compound & space group & case & theory & remark & result & observed \\
\hline
BiSbTe₃ & - & atomically thin sheet & HSE06@PBE & - & computed smallest direct gap 1.432 eV & - \\
Ni₂P₂S₃Se₃ & R3 & - & HSE06 & - & computed smallest direct gap 2.615 eV; largest spin moment on one atom 1.469 μB & - \\
hcp Mg & P63/mmc & -3.6% biaxial strain in the (11-20) plane & MEAM (force field) & without LO-TO splitting & highest zone-center phonon frequency 281 cm-1 & unstrained Mg (hcp, P63/mmc): highest zone-centre phonon 7.23 THz (290 K, Γ3+ mode, from force-constant fit to measured phonon data) \\
ordered InP₀.₇₅As₀.₂₅ & Cm & - & PET-OMAD-S (machine-learned potential) & - & shear modulus (Hill average) 29.85 GPa; Young's modulus (Hill average) 77.20 GPa & - \\
Co2IrNiAs2 & P-62m & +2% biaxial strain in the (0001) plane & PBE & - & density of states within about 0.4 eV of the Fermi level 0.862 states/eV per atom; spin polarisation near the Fermi level -46.42 %; largest spin moment on one atom 0.565 μB; energy relative to the unstrained cell 3.301 meV/atom; mean in-plane stress, positive in tension 1.720 GPa & - \\
tetragonal iron(II) sulfide & - & - & LDA & - & volume 15.1 Å³/atom & volume 16.98 Å³/atom (diffraction) \\
V₂ScN₂I & P6̄m2 & - & optB88-vdW & - & volume 14.4 Å³/atom & - \\
zinc blende Si₀.₅Ge₀.₅ & - & - & GFN1-xTB (tight binding) & - & shear modulus (Hill average) 39.11 GPa; Young's modulus (Hill average) 100.2 GPa; energy relative to the P3m1 structure 10.54 meV/atom; Poisson's ratio (Hill average) 0.281; Vickers hardness (empirical estimate) 5.906 GPa & - \\
TiHfCd₂O₆ & R3 & - & WC & - & volume 12.4 Å³/atom & - \\
TiPt₄Si₃ & Pm & biaxially strained by -2.4% in the (010) plane & PBEsol & - & computed band gap 0.00 eV & - \\
Ga₂Zn₂Ba & P4/nmm & - & WC & - & density of states within about 0.2 eV of the Fermi level 0.481 states/eV per atom & - \\
ordered ZnSe₀.₅Te₀.₅ & P3m1 & - & Stillinger-Weber (force field) & - & shear modulus (Hill average) 32.73 GPa; Young's modulus (Hill average) 86.17 GPa; elastic constant C11 132.4 GPa; elastic constant C12 63.30 GPa; elastic constant C13 49.15 GPa; elastic constant C33 118.8 GPa & - \\
SnMgO₂ & P4mm & - & rev-vdW-DF2 & - & volume 17.6 Å³/atom & - \\
Al₂GaAsSb₂ & P3m1 & biaxially strained by -2% in the (112̄0) plane & PBE & - & energy relative to the unstrained cell 8.100 meV/atom; mean in-plane stress, positive in tension -2.327 GPa & - \\
NbNaO₂S & P4/mmm & - & PBE & - & formation energy -1.99 eV/atom & - \\
SnTiS₄ & Cm & - & r2SCAN+D3(BJ) & - & shortest distance from S to its first shell of neighbours 2.428 Å; longest distance from S to its first shell of neighbours 2.610 Å & - \\
MnGeVO₄ & I2₁2₁2₁ & - & PBE+U & - & formation energy -2.13 eV/atom & - \\
zinc-blende InSb & F-43m & - & LDA & - & Vickers hardness (empirical estimate) 3.408 GPa; longitudinal speed of sound in a polycrystal 3.627 km/s; transverse speed of sound in a polycrystal 1.969 km/s; elastic Debye temperature 202.4 K & Vickers hardness 2.2 GPa (sphalerite, 50 g load), longitudinal speed of sound 3.66 km/s (298 K), transverse speed of sound 1.91 km/s (293 K), Debye temperature 200 K (calorimetric, limit at 0 K) \\
Sn₂Cu₃Ag₃ & Pmm2 & (001) plane strained biaxially by -3%, remaining dimensions unchanged & PET-OMat-S (machine-learned potential) & - & energy relative to the unstrained cell 20.34 meV/atom; mean in-plane stress, positive in tension -6.995 GPa & - \\
Re₂WS₆ & - & atomically thin sheet & PBEsol & - & work function 4.19 eV & - \\
ZnPbTe₂ & P4̄m2 & - & PBE & without LO-TO splitting & highest zone-center phonon frequency 147 cm-1 & - \\
Ni₃Pt₅Ge₂Si₆ & Pm & uniaxial [100] strain of +2.25%, laterally clamped & AM05 & - & density of states within about 0.4 eV of the Fermi level 0.315 states/eV per atom & - \\
LaH₂ (lanthanum dihydride) & P4₂/mnm & - & PBEsol & - & formation energy -0.42 eV/atom & LaH2 (Fm-3m): formation enthalpy -49.6 kcal/mol (dissociation pressure) \\
NiAgGe₂O₆ & C2/c & - & PBE+U & - & formation energy -1.57 eV/atom & - \\
NbTi2C2Si & P-6m2 & - & PET-OMat-S (machine-learned potential) & - & elastic constant C44 148.3 GPa; Poisson's ratio (Hill average) 0.233; longitudinal speed of sound in a polycrystal 8.270 km/s; transverse speed of sound in a polycrystal 4.877 km/s; elastic Debye temperature 694.0 K & - \\
sarcopside-type Ni₃P₂O₈ & - & uniaxial strain ε = +2% along [010] & PBEsol & doubtful & net magnetic moment 0.46 μB/atom & - \\
WNbO₄ & I4̄m2 & - & PBEsol & without LO-TO splitting & highest zone-center phonon frequency 616 cm-1 & - \\
CrHg₂O₄ & - & atomically thin sheet & PBE & - & electron affinity 5.73 eV & - \\
Ag₂KPS₄ & I4̄2m & - & GW (G₀W₀@PBE) & - & computed band gap 2.24 eV & optical gap 2.92 eV (at an unstated temperature, from a Tauc plot) \\
VNiP & F-43m & - & PBEsol & - & density of states within about 0.2 eV of the Fermi level 0.877 states/eV per atom; mean Fermi velocity 1.811 10⁵ m/s; spin polarisation near the Fermi level 58.05 %; largest spin moment on one atom 1.310 μB & - \\
MgCoO2 & Cm & - & HSE06 & not the ground state & net magnetic moment 0.75 μB/atom & - \\
MnCdCl₄ & - & atomically thin sheet, uniaxial strain of +2% in the sheet plane, transverse to the shortest primitive vector & HSE06 & - & net magnetic moment 0.83 μB/atom & - \\